First-principles data

In2AlP3 (indium aluminum phosphide) (P3m1), on the lattice of In2AlAs3 | PET-OMAD-S (machine-learned potential) | elastic constant C44: 28.31 GPa | Poisson's ratio (Hill average): 0.194 | longitudinal speed of sound in a polycrystal: 4.783 km/s | transverse speed of sound in a polycrystal: 2.948 km/s | elastic Debye temperature: 325.2 K
Sr2RuNbO6 (strontium ruthenium niobium oxide) (P4/mmm) | MACE-MPA-0 (machine-learned potential) | elastic constant C44: 55.47 GPa | Poisson's ratio (Hill average): 0.315 | longitudinal speed of sound in a polycrystal: 6.425 km/s | transverse speed of sound in a polycrystal: 3.339 km/s | elastic Debye temperature: 469.2 K
K2CuAsCl6 (Fm-3m) | PBEsol | elastic constant C44: 14.74 GPa | Poisson's ratio (Hill average): 0.334 | longitudinal speed of sound in a polycrystal: 4.481 km/s | transverse speed of sound in a polycrystal: 2.240 km/s | elastic Debye temperature: 259.8 K
LaKO2 (lanthanum potassium oxide) (P63/mmc) | SevenNet-0 (machine-learned potential) | elastic constant C44: 11.94 GPa | Poisson's ratio (Hill average): 0.360 | longitudinal speed of sound in a polycrystal: 5.600 km/s | transverse speed of sound in a polycrystal: 2.617 km/s | elastic Debye temperature: 311.8 K
Ge3Si (P-4m2) | PET-MAD-S 1.6 (machine-learned potential) | elastic constant C44: 51.74 GPa | Poisson's ratio (Hill average): 0.252 | Vickers hardness (empirical estimate): 6.342 GPa | longitudinal speed of sound in a polycrystal: 5.238 km/s | transverse speed of sound in a polycrystal: 3.017 km/s | elastic Debye temperature: 355.2 K
CuGa2SiN4 (P-6m2) | MACE-MPA-0 (machine-learned potential) | elastic constant C44: 46.60 GPa
VW2GeSi5 (I4mm) | PET-OMat-S (machine-learned potential) | elastic constant C44: 164.7 GPa | Poisson's ratio (Hill average): 0.197 | longitudinal speed of sound in a polycrystal: 6.690 km/s | transverse speed of sound in a polycrystal: 4.109 km/s | elastic Debye temperature: 564.1 K
Hf2TiSe6 (hafnium titanium selenide) (P-3m1), on the lattice of Hf2ZrSe6 | PBE+D3(BJ) | elastic constant C44: 11.66 GPa
KBa2PCl2 (P-6m2) | PET-OMat-S (machine-learned potential) | elastic constant C44: 9.82 GPa
In5GaSe5S (P3m1) | SevenNet-l3i5+D3(BJ) (machine-learned potential) | elastic constant C44: 7.08 GPa
intermetallic Ni3CuAl4 (P4/mmm) | PET-OMat-S (machine-learned potential) | elastic constant C44: 112.7 GPa | Poisson's ratio (Hill average): 0.302 | longitudinal speed of sound in a polycrystal: 6.360 km/s | transverse speed of sound in a polycrystal: 3.388 km/s | elastic Debye temperature: 488.6 K
NaLaZr2O6 (sodium lanthanum zirconium oxide) (P4/mmm) | SevenNet-l3i5 (machine-learned potential) | elastic constant C44: 48.12 GPa | Poisson's ratio (Hill average): 0.310 | longitudinal speed of sound in a polycrystal: 6.988 km/s | transverse speed of sound in a polycrystal: 3.663 km/s | elastic Debye temperature: 501.7 K
HfSiC2 (P63mc) | PET-OMat-S+D3(BJ) (machine-learned potential) | elastic constant C44: 20.80 GPa | Poisson's ratio (Hill average): 0.372 | longitudinal speed of sound in a polycrystal: 5.532 km/s | transverse speed of sound in a polycrystal: 2.494 km/s | elastic Debye temperature: 355.6 K
In2NAs (P-4m2), on the lattice of In2NP | PBEsol | elastic constant C44: 24.74 GPa | Poisson's ratio (Hill average): 0.402 | longitudinal speed of sound in a polycrystal: 4.538 km/s | transverse speed of sound in a polycrystal: 1.840 km/s | elastic Debye temperature: 228.5 K
hcp cobalt | EAM (force field) | elastic constant C44: 92.73 GPa | Poisson's ratio (Hill average): 0.294 | longitudinal speed of sound in a polycrystal: 6.033 km/s | transverse speed of sound in a polycrystal: 3.258 km/s | elastic Debye temperature: 484.8 K; vs lab value: C44 75.5 GPa (single crystal, 300 K), Poisson's ratio 0.31 (hexagonal), longitudinal speed of sound 5798 m/s (hcp, polycrystal), transverse speed of sound 3000 m/s, Debye temperature 445 K (compiled low-temperature limit)
Sr2HfNbO6 (P4/mmm) | MACE-MPA-0 (machine-learned potential) | elastic constant C44: 63.30 GPa
wurtzite cadmium selenide | PBE+SOC | elastic constant C44: 12.68 GPa | Poisson's ratio (Hill average): 0.352 | longitudinal speed of sound in a polycrystal: 3.466 km/s | transverse speed of sound in a polycrystal: 1.657 km/s | elastic Debye temperature: 179.1 K; vs lab value: C44 13.15 GPa (single crystal, 300 K), Poisson's ratio 0.37, longitudinal speed of sound 3.57 km/s (single crystal, low temperature, resonant Brillouin scattering), transverse speed of sound 1.54 km/s (single crystal, 300 K, piezoelectrically active shear mode), Debye temperature 180 K
Lu6ZnPbC2 (lutetium zinc lead carbide) (P4/mmm) | PET-MAD-S 1.6 (machine-learned potential) | elastic constant C44: 60.58 GPa
In2AlGaS6 (indium aluminum gallium sulfide) (R3) | MACE-MPA-0 (machine-learned potential) | elastic constant C44: 11.59 GPa | Poisson's ratio (Hill average): 0.389 | longitudinal speed of sound in a polycrystal: 4.720 km/s | transverse speed of sound in a polycrystal: 2.009 km/s | elastic Debye temperature: 247.7 K
SrMgGe (F-43m), on the lattice of CaMgGe | vdW-DF-cx | elastic constant C44: 15.82 GPa | Poisson's ratio (Hill average): 0.315 | longitudinal speed of sound in a polycrystal: 4.671 km/s | transverse speed of sound in a polycrystal: 2.429 km/s | elastic Debye temperature: 274.1 K
ZnSiN2 (zinc silicon nitride) (P3m1) | PET-OMat-S (machine-learned potential) | elastic constant C44: 72.79 GPa | Poisson's ratio (Hill average): 0.265 | longitudinal speed of sound in a polycrystal: 7.756 km/s | transverse speed of sound in a polycrystal: 4.384 km/s | elastic Debye temperature: 657.3 K
MgBe2As2 (P-3m1), on the lattice of MgBe2P2 | LDA | elastic constant C44: 41.42 GPa | Poisson's ratio (Hill average): 0.292 | longitudinal speed of sound in a polycrystal: 6.731 km/s | transverse speed of sound in a polycrystal: 3.648 km/s | elastic Debye temperature: 505.7 K
intermetallic CoRuTa4 (P4/mmm) | SevenNet-0 (machine-learned potential) | elastic constant C44: 7.26 GPa
Ni9Al2Ge (P4/mmm) | SevenNet-l3i5 (machine-learned potential) | elastic constant C44: 104.4 GPa | Poisson's ratio (Hill average): 0.331 | longitudinal speed of sound in a polycrystal: 6.052 km/s | transverse speed of sound in a polycrystal: 3.045 km/s | elastic Debye temperature: 453.3 K
intermetallic ZrTaW2Mo4 (R-3m) | PET-OMat-S (machine-learned potential) | elastic constant C44: 95.46 GPa
CdZnSe2 (cadmium zinc selenide) (P-4m2) | Stillinger-Weber (force field) | elastic constant C44: 30.72 GPa | Poisson's ratio (Hill average): 0.287 | longitudinal speed of sound in a polycrystal: 4.216 km/s | transverse speed of sound in a polycrystal: 2.304 km/s | elastic Debye temperature: 261.2 K
MgCdZn3Se5 (magnesium cadmium zinc selenide) (R3m) | MACE-MPA-0+D3(BJ) (machine-learned potential) | elastic constant C44: 14.70 GPa | Poisson's ratio (Hill average): 0.347 | longitudinal speed of sound in a polycrystal: 4.068 km/s | transverse speed of sound in a polycrystal: 1.967 km/s | elastic Debye temperature: 226.3 K
FeMg3S8 (iron magnesium sulfide) (R-3) | MACE-MPA-0 (machine-learned potential) | elastic constant C44: 43.08 GPa | Poisson's ratio (Hill average): 0.251 | longitudinal speed of sound in a polycrystal: 6.441 km/s | transverse speed of sound in a polycrystal: 3.716 km/s | elastic Debye temperature: 471.4 K
InGaAlAs3 (P3m1), on the lattice of InGaAlSb3 | PBE | elastic constant C44: 21.68 GPa | Poisson's ratio (Hill average): -0.003 | longitudinal speed of sound in a polycrystal: 3.462 km/s | transverse speed of sound in a polycrystal: 2.452 km/s | elastic Debye temperature: 248.6 K
3C-silver | PBEsol | elastic constant C44: 53.22 GPa | Poisson's ratio (Hill average): 0.367 | longitudinal speed of sound in a polycrystal: 3.929 km/s | transverse speed of sound in a polycrystal: 1.801 km/s | elastic Debye temperature: 236.6 K; vs lab value: C44 43.7 GPa (single crystal, 293 K, isothermal), Poisson's ratio 0.36 (polycrystal, 298 K), longitudinal speed of sound 3650 m/s, or 3.65 km/s (298 K), transverse speed of sound 1.59 km/s (293 K, isotropic solid), Debye temperature 225 K (bulk)
W2PtGa5 (P4/mmm) | PET-OMat-S (machine-learned potential) | elastic constant C44: 35.67 GPa
SiGe (P-3m1) | GFN1-xTB (tight binding) | elastic constant C44: 29.37 GPa | Poisson's ratio (Hill average): 0.292 | Vickers hardness (empirical estimate): 5.692 GPa | longitudinal speed of sound in a polycrystal: 5.950 km/s | transverse speed of sound in a polycrystal: 3.223 km/s | elastic Debye temperature: 376.3 K